First-principles data

| Compound | Space group | System | Method | Remark | Result | observed |
|---|---|---|---|---|---|---|
| VTiO4 | Cmmm, no. 65 | - | GGA-PBEsol | - | density of states within about 0.2 eV of the Fermi level 0.475 states/eV per atom; spin polarisation near the Fermi level 99.63 %; largest spin moment on one atom 1.067 μB | - |
| SiGe2N4 | P21/m, no. 11 | - | PET-MAD-S 1.6 (machine-learned potential) | - | volume 12 Å³ per atom | - |
| α-cristobalite-type CO2 | P41212, no. 92 | P = 6 GPa | DFT-LDA | - | theoretical band gap 6.4 eV | - |
| Al7PAs6 | R3m, no. 160 | - | GGA-PBE | - | energy of formation -0.5 eV per atom | - |
| As2Sb2Se3Te3 | Cm | at 4.5 GPa | HSE03 | doubtful: the step to a band edge, which was taken from another method's bands, may not hold here | theoretical band gap 0.0 eV | - |
| InNi5La | P63/mmc, no. 194 | - | GGA-PBE | - | lattice constant a 4.945 Å; lattice constant c 19.93 Å | a = 4.957, c = 19.969 Å (single crystal, single-crystal X-ray diffraction) |
| As2GaAlN4 | P3m1 | - | GGA-PBE | without LO-TO splitting | top optical phonon 810 cm⁻¹ | - |
| In4GeO8 | C2/m, no. 12 | - | revPBE+D3 | - | mean electron mass 0.20 electron masses | - |